YBaCuRuO5 (P4mm), -0.8% biaxial strain in the (001) plane
functional: GGA-PBEsol
remark: doubtful
max. atomic spin moment ms: 0.211 μB

wolframite NiWO4
functional: PBEsol+U
max. atomic spin moment ms: 1.790 μB
lab value: ordered moment 2.25 μB (single crystal, for Ni, single-crystal neutron diffraction)

SrMn7O12 (Im-3)
functional: PBE+U
max. atomic spin moment ms: 4.020 μB

Na2CoSnO4 (C2/m)
functional: r²SCAN
max. atomic spin moment ms: 2.568 μB

YAgV2O6 (Pmn21)
functional: PBE+U
max. atomic spin moment ms: 1.020 μB

Ni4TiGeO8 (F-43m)
functional: mBJ
remark: not the ground state
max. atomic spin moment ms: 1.762 μB

NaNiO2 (P-1)
functional: GGA-PBEsol
max. atomic spin moment ms: 0.657 μB
lab value: NaNiO2 (monoclinic Jahn-Teller distorted layered structure, C2/m): ordered moment 1 μB (powder, for Ni, neutron diffraction)

hexagonal Gd2O3 (P-3m1)
functional: GGA-PBE
max. atomic spin moment ms: 6.883 μB

CuFePt2F12 (P-1)
functional: GGA-PBEsol
max. atomic spin moment ms: 3.914 μB

SrMn2As2O8 (R-3)
functional: PBE+U
max. atomic spin moment ms: 4.610 μB

YFeGa3Ge (I4mm)
functional: GGA-PBE
max. atomic spin moment ms: 0.900 μB

Li3Fe3SbO8 (C2/m)
functional: PBE+U
max. atomic spin moment ms: 4.290 μB